Calculated properties

According to r²SCAN+rVV10, Fm-3m Na2O(110) on Fm-3m Li2S(110), fit 3 has an ideal work of separation of 1.30 J m-2, a shortest film–substrate distance of 2.16 Å and a potential step due to the interface dipole of -2.34 eV.
According to r²SCAN+rVV10, Fm-3m NaBr(100) on F-43m CdTe(100) has an ideal work of separation of 0.222 J m-2, a shortest film–substrate distance of 3.00 Å and a potential step due to the interface dipole of -0.514 eV.
According to r²SCAN+rVV10, Fm-3m Pt(111) on R-3c AlF3(0001) (remark: this method failed a lab check: work of separation) has an ideal work of separation of 0.470 J m-2.
According to r²SCAN with HSE06 band edges, the W/InAs(110) contact (remark: this method failed a lab check: a barrier's change between two contacts on one III–V crystal; this method failed a lab check: a barrier's change between two nitrides or other such compounds on Si or Ge) has an electron injection barrier of -0.304 eV and a hole injection barrier of 0.553 eV.
According to r²SCAN+rVV10, P63/mmc Ti(10-10) on Fm-3m NaI(100) has a shortest film–substrate distance of 2.88 Å and a potential step due to the interface dipole of 1.20 eV.
According to r²SCAN+rVV10 with HSE06 band edges, rhombohedral AlF3(0001)/monoclinic Nb2O5(100) has a barrier height for holes going from the film to the substrate of -2.80 eV and a barrier height for electrons going from the substrate to the film of 3.84 eV.
According to r²SCAN+rVV10, a fcc Ag(111)/antifluorite K2S(111) junction has a shortest film–substrate distance of 3.18 Å and a potential step due to the interface dipole of 1.65 eV.
According to r²SCAN+rVV10 with HSE06 band edges, trigonal MgBr2(0001)/trigonal AgScSe2(0001), fit 2 has a barrier height for holes going from the film to the substrate of -4.30 eV and a barrier height for electrons going from the substrate to the film of -0.192 eV.
According to r²SCAN+rVV10 with HSE06 band edges, the cubic TiN(100)/α-B6O(10-11) contact (remark: this method failed a lab check: a barrier's change between two metals on one substrate) has an electron injection barrier of 1.61 eV and a hole injection barrier of 1.19 eV.
At the r²SCAN+rVV10 with HSE06 band edges level, the cubic ScB12(100)/cubic LiCl(100) contact (remark: this method failed a lab check: a barrier's change between two metals on one substrate) shows an electron injection barrier of 3.67 eV and a hole injection barrier of 4.23 eV.
According to r²SCAN+rVV10, a hexagonal La(0001)/scheelite CaWO4(112) junction (remark: this method failed a lab check: work of separation) has an ideal work of separation of 1.84 J m-2.
According to r2SCAN, Ni20Zr6P13 in P-6, #174 has an incompressibility of 206 GPa.
According to HSE06 + SOC, an AlGaN (Al fraction 0.1875)/In0.1875Al0.125Ga0.6875N heterostructure, strained to Al0.1875Ga0.8125N (10−10) (remark: this method failed a lab check: barrier for holes) has a barrier height for holes going from the first layer to the second layer of -0.243 eV.
At the HSE06 level, ZnCo2O4 (zinc cobaltite) in Fd-3m, #227 shows a theoretical lowest direct bandgap of 4.04 eV. Measurements on ZnCo2O4 (Fd-3m) find an optical gap of 2.26 eV (film, optical transmission).
At the r²SCAN+rVV10 level, an α-Pt2Si(112)/cubic CaO(100) junction, fit 2 shows a shortest film–substrate distance of 1.77 Å and a potential step due to the interface dipole of 3.29 eV.
At the HSE06 + SOC level, a ZnO/MgZnO (Mg fraction 0.375) heterostructure, strained to Al0.5Ga0.5N (10−10) (remark: this method failed a lab check: barrier for holes) shows a barrier height for holes going from the first layer to the second layer of 0.400 eV.
At the r²SCAN+rVV10 with HSE06 band edges level, Ni(001) on a ZnO(11−20) substrate shows an electron injection barrier of 0.168 eV. As measured, Ni on ZnO has a Schottky barrier for electrons of 0.613 eV (MSM photodetector contact).
At the HSE06 + SOC level, a CdSe/In0.1875Ga0.8125As0.25Sb0.75 heterostructure, strained to CdSe (110) shows a barrier height for holes going from the first layer to the second layer of -1.37 eV, a theoretical band gap of the first layer of 1.39 eV and a theoretical band gap of the second layer of 0.293 eV.
At the r²SCAN+rVV10 with HSE06 band edges level, the fcc Pb(100)/rhombohedral BaTiF6(11-20) contact (remark: this method failed a lab check: a barrier's change between two metals on one substrate) shows an electron injection barrier of 0.600 eV and a hole injection barrier of 6.04 eV.
At the r²SCAN+rVV10 level, a fcc Ag(100)/tetragonal LaOBr(001) junction (remark: this method failed a lab check: work of separation) shows an ideal work of separation of 0.387 J m-2.
According to r²SCAN+rVV10, Pm-3m KMgF3(100) on P42/nmc HfO2(001) has an ideal work of separation of 0.989 J m-2, a shortest film–substrate distance of 1.91 Å and a potential step due to the interface dipole of -1.55 eV.
At the r²SCAN+rVV10 level, a cubic Li2S(111)/hexagonal CdS(10-10) junction shows an ideal work of separation of 0.658 J m-2, a shortest film–substrate distance of 2.32 Å and a potential step due to the interface dipole of -1.96 eV.
According to r²SCAN+rVV10, a trigonal TiSe2(0001)/orthorhombic ZrGe2(001) junction has an ideal work of separation of 0.793 J m-2, a shortest film–substrate distance of 2.74 Å and a contact potential difference (CPD) of 1.10 eV.
At the r²SCAN+rVV10 with HSE06 band edges level, the fcc Ag(100)/cubic Y3Al5O12(110) contact (remark: this method failed a lab check: a barrier's change between two metals on one substrate) shows an electron injection barrier of 2.80 eV and a hole injection barrier of 3.45 eV.
According to a learned potential, on a structure that it relaxed and DFT didn't, Ba4As2Br in I-42d, #122 (partner: Mg(0001)) has a ML force field W_adh for the interface with Mg(0001) (MLFF-optimised structure, not re-optimised by DFT) of 0.84 J m-2 and a wetting ratio with Mg(0001) from a machine-learned potential (structure relaxed with that potential, not with DFT) of 0.65.
According to r²SCAN+rVV10, a rhombohedral Al2O3(0001)/trigonal MgCl2(0001) junction has an ideal work of separation of 0.295 J m-2, a shortest film–substrate distance of 2.72 Å and a potential step due to the interface dipole of 0.663 eV.
At the r²SCAN+rVV10 level, a fcc Cu(111)/SiO2(101) (P41212) junction, fit 2 shows a shortest film–substrate distance of 2.01 Å and a potential step due to the interface dipole of -2.09 eV.
According to r2SCAN, AlTa6C6O2 in P-4m2, #115 has a formation enthalpy of -1.17 eV/atom.
According to r²SCAN+rVV10 with HSE06 band edges, tetragonal CdSiAs2(110)/tetragonal HgCdTe2(100) [zincblende (110)] has a barrier height for holes going from the film to the substrate of -0.0169 eV and a barrier height for electrons going from the substrate to the film of 1.00 eV.
At the r²SCAN+rVV10 level, a cubic K2SiF6(111)/α-BiNbO4(010) junction shows an ideal work of separation of 0.341 J m-2, a shortest film–substrate distance of 2.70 Å and a potential step due to the interface dipole of 0.304 eV.
At the r²SCAN+rVV10 level, a cubic LuPd(110)/cubic NaCl(110) junction (remark: this method failed a lab check: work of separation) shows an ideal work of separation of 0.634 J m-2.
According to r2SCAN, W7C3 in P63, #173 (partner: Zn(0001), face: (0 0 1)) has a work of adhesion at the interface with Zn(0001) calculated with the r2SCAN functional of 2.88 J m-2 and a r2SCAN wetting ratio with Zn(0001) of 3.69.